When ordered InAs0.6Sb0.4 (Imm2) is calculated with DFT-PBEsol, the formation enthalpy is -0.1 eV/atom.

We ran DFT-PBEsol on ZrTiIr (Imma) and found that its ρ(300 K) is 36 uOhm cm.

When cubic perovskite CsCaBr3 (Pm-3m) (+1% uniaxial strain along [001]) is calculated with GW (G0W0 from LDA), the computed Eg (direct) is 6.705 eV.

When Ti2PdSi2 (Immm) is calculated with HSE03 (remark: without LO-TO splitting), the maximum zone-center phonon frequency (no LO-TO splitting) is 504 1/cm.

We ran DFT (LDA) on Ge4PbC3 (P3m1) and found that its V/N is 15 A^3/atom.

Measurements on unstrained BaO2 (I4/mmm) find a highest zone-centre phonon of 843 cm⁻¹ (powder, Raman). We ran DFT (r2SCAN) on CaC2-type BaO2 (+4.5% shear strain between [001] and [110]) (remark: without LO-TO splitting) and found that its maximum zone-center phonon frequency (no LO-TO splitting) is 911 1/cm.

We ran DFT (LDA) on SrMgLa2 (Pmm2) and found that its V/N is 33 A^3/atom.

We ran MACE-MPA-0 (machine-learned potential) on MgGa2Al2 (I4/mmm) and found that its min. optical phonon freq. at Γ (imag. as negative) is 66.35 1/cm.

We ran DFT-PBEsol on CdZn2S3 (Cc) (at 4 GPa) and found that its V/N is 20 A^3/atom.

When HfZr2TiO8 (Pm) is calculated with DFT-PBEsol (remark: without LO-TO splitting), the maximum zone-center phonon frequency (no LO-TO splitting) is 960 1/cm.

We ran DFT (r2SCAN) on BaMgPt2In (I-4m2) (on the lattice of BaMgPt2Al) and found that its electronic density of states near the Fermi level (within about 0.2 eV) is 0.438 states/eV per atom, its direction-averaged ωp is 4.829 eV, its ħω_p,ab is 4.907 eV, its c-axis Drude plasma frequency is 4.671 eV, its ρ0λ averaged over transport directions is 14.64 10⁻¹⁶ Ω m² and its ρ0λ within the basal plane is 13.63 10⁻¹⁶ Ω m².

In the lab, unstrained TeO3 (R-3c) shows a volume of 11.27 Å³/atom (diffraction). When beta-TeO3 (-1% biaxial strain in the (0001) plane) is calculated with TM, the V/N is 11 A^3/atom.

We ran HISS+SOC on TiRu2 (Fd-3m) (on the lattice of TiCo2) (remark: without LO-TO splitting) and found that its maximum zone-center phonon frequency (no LO-TO splitting) is 518 1/cm.

When SnPb4Se4Te (alloy, Fm-3m) is measured, the band gap is 0.14 eV (300 K, handbook value). We ran r²SCAN+rVV10 on SnPb4Se4Te (R3m) and found that its computed bandgap energy is 0.4 eV.

We ran DFT (r2SCAN) on ZnCd2C3N6 (C2/m) and found that its V/N is 12 A^3/atom.

When MgBe2SeS2 (Cc) is calculated with DFT-PBEsol (remark: without LO-TO splitting), the maximum zone-center phonon frequency (no LO-TO splitting) is 561 1/cm.

When MgTa3C (Pm-3m) is calculated with BLYP, the electronic density of states near the Fermi level (within about 0.2 eV) is 1.036 states/eV per atom.

We ran PET-MAD-S 1.6 (machine-learned potential) on Ge2Sn4SiC (Amm2) (-0.8% uniaxial strain along [100]) and found that its V/N is 25 A^3/atom.

We ran rev-vdW-DF2 on Ti3C2 (P-3m1) (on the lattice of Zr3C2) (remark: doubtful: a control may not isolate what it is meant to, or may not be quite as described) and found that its electronic density of states near the Fermi level (within about 0.2 eV) is 0.684 states/eV per atom.

When Sr2SiF8 (C2/m) is calculated with TM, the formation enthalpy is -3.7 eV/atom.

We ran LAK on MgCu3B (P6_3/mmc) (remark: doubtful: it includes the strain energy of another functional's geometry) and found that its formation enthalpy is 0.1 eV/atom.

We ran r²SCAN+D3(BJ)-ATM on GaO (Immm) and found that its mean high-frequency relative permittivity is 4.468 and its mean long-wavelength refractive index is 2.114.

When Hf2ZrTa3Cu2 (I4mm) is calculated with r²SCAN+SOC, the V/N is 18 A^3/atom.

When MnVF6 (R-3) is calculated with DFT-PBEsol, the magnetic moment per atom is 0.8 Bohr magnetons per atom.